r²SCAN run on rhombohedral chromium(III) sulfide finished: computed E_g = 0.81 eV; vs experiment: band gap = 0.98 eV (powder, UV-Vis absorption)
r²SCAN run on cubic Fe8CoRuRh6 [Pm-3m, no. 221] finished: computed E_g = 0.00 eV
DD-RSH-CAM with spin-orbit coupling run on perovskite NaSbO3 [Pnma] finished: computed E_g = 4.44 eV; vs experiment: NaSbO3 (ilmenite, R-3): band gap = 3.6 eV
r²SCAN run on orthorhombic LaAgMgSe3 [Pnma, no. 62] finished: computed E_g = 1.49 eV
GGA-PBEsol run on tetragonal MgVCoPd5 [P4/mmm, no. 123] finished: computed E_g = 0.00 eV
r²SCAN run on CaBi2SiO6 [P212121] finished: computed E_g = 3.29 eV
r²SCAN run on tetragonal Fe2CN [P-42m, no. 111] finished: computed E_g = 0.00 eV
HSE run on AlC2N [R-3m] finished: computed E_g = 0.00 eV
r²SCAN run on monoclinic Hf2GeO6 [P21/c, no. 14], NM calculation finished: computed E_g = 4.82 eV
r2SCAN+U+rVV10 run on Cu2FeGa3O7 [R3m] finished: computed E_g = 0.98 eV
r2SCAN+rVV10 run on ZnInTe [Imm2] finished: computed E_g = 0.00 eV
HSE run on rhombohedral Cr2W2O9 [R-3c, no. 167] finished: computed E_g = 2.75 eV